TiVMoIr [F-43m] was studied in DFT-PBEsol, where its volume equals 14.2 Å³/atom.
Within DFT (r2SCAN), ordered Mg0.5Zn1.5Pd [P6/mmm] is found to have a volume of 16.0 Å³/atom.
Within DFT-PBEsol, ordered Cd0.2Zn0.8Se0.6Te0.4 [Imm2] is found to have a volume of 25.6 Å³/atom.
Within SCAN+rVV10, Sn5C4Si3 [P3m1] is found to have a volume of 17.6 Å³/atom.
Within hybrid DFT (HSE06), Ca2LaRuO6 [P-1] (remark: not the ground state) is found to have a volume of 13.8 Å³/atom.
NbCoIrSi2 [I-4m2] was studied in TM, where its volume equals 13.7 Å³/atom.
ordered In0.8Ga0.2P [I-4] was studied in PET-MAD-S 1.6 (machine-learned potential), where its volume equals 24.5 Å³/atom.
Within rVV10, TcNiPdSe6 [P312] is found to have a volume of 20.9 Å³/atom.
SiGe [Pmna] was studied in DFT (r2SCAN), where its volume equals 21.4 Å³/atom.
Within DFT-PBEsol, AlB2N3 [P-4m2] ((001) in-plane biaxial strain of +1%) is found to have a volume of 7.4 Å³/atom.
Within PET-OMat-S (machine-learned potential), SrSnO3 [R-3] is found to have a volume of 15.2 Å³/atom. In experiments on SrSnO3 (Pnma), the volume is 13.13 Å³/atom (diffraction).
Within DFT-PBEsol, Sc2HfWO [P4/mmm] is found to have a volume of 16.1 Å³/atom.
TlInS [Cmcm] was studied in DFT-PBEsol, where its volume equals 26.7 Å³/atom.
Ni5Al4Si [P4/mmm] was studied in optB88-vdW, where its volume equals 11.9 Å³/atom.
Within PET-MAD-S 1.6 (machine-learned potential), Sr2Ir2InSi [P4mm] is found to have a volume of 24.6 Å³/atom.
Ag2CdSiSe3Te [Cm] was studied in DFT (r2SCAN), where its volume equals 27.1 Å³/atom.
Within rVV10, RuO4 [C2/c] is found to have a volume of 14.9 Å³/atom.
Zr2Si [I4/mcm] ((001) in-plane biaxial strain of -0.8%) was studied in mBEEF, where its volume equals 18.9 Å³/atom. In experiments on unstrained Zr2Si (I4/mcm), the volume is 19.39 Å³/atom (diffraction).
Within SOGGA, Sr2Au4ZnGaIn2 [C222] is found to have a volume of 22.4 Å³/atom.
ordered Mg0.25Cd0.75S0.75Se0.25 [P3m1] was studied in PET-MAD-S 1.6 (machine-learned potential), where its volume equals 25.5 Å³/atom.
Within EAM (force field), C15 TiCo2 is found to have a volume of 13.1 Å³/atom. When TiCo2 (Fd-3m) is measured, the volume is 12.55 Å³/atom (diffraction).
ZrAuIn [P6_3/mmc] was studied in PET-OMAD-S (machine-learned potential), where its volume equals 19.9 Å³/atom.
Al2S3 [Cc] was studied in DFT-PBEsol, where its volume equals 21.3 Å³/atom.
Within PET-OMAD-S+D3(BJ) (machine-learned potential), ordered Cs0.5Rb0.5NaS [P4mm] is found to have a volume of 26.6 Å³/atom.
Within PET-OMAD-S (machine-learned potential), CdGa4Sb4Te [R3m] is found to have a volume of 29.6 Å³/atom.
V4B2SnGe [P-6m2] was studied in HSEsol, where its volume equals 12.5 Å³/atom.
ordered Mg0.25Zn0.75S [P-43m] was studied in PET-OMat-S (machine-learned potential), where its volume equals 20.9 Å³/atom.
Within rVV10, GaAlSe3 [Cmc2_1] is found to have a volume of 23.8 Å³/atom.
MoGeAs [P4/nmm] was studied in MACE-MPA-0 (machine-learned potential), where its volume equals 16.6 Å³/atom.
BaMgC2O6 [R-3] was studied in DFT (r2SCAN), where its volume equals 12.2 Å³/atom. In the lab, BaMgC2O6 (R32) shows a volume of 12.21 Å³/atom (diffraction).
TiWN2 [Pmmn] was studied in PET-OMat-S (machine-learned potential), where its volume equals 9.9 Å³/atom.
Within WC, LaScIn2N4 [Cmmm] is found to have a volume of 13.8 Å³/atom.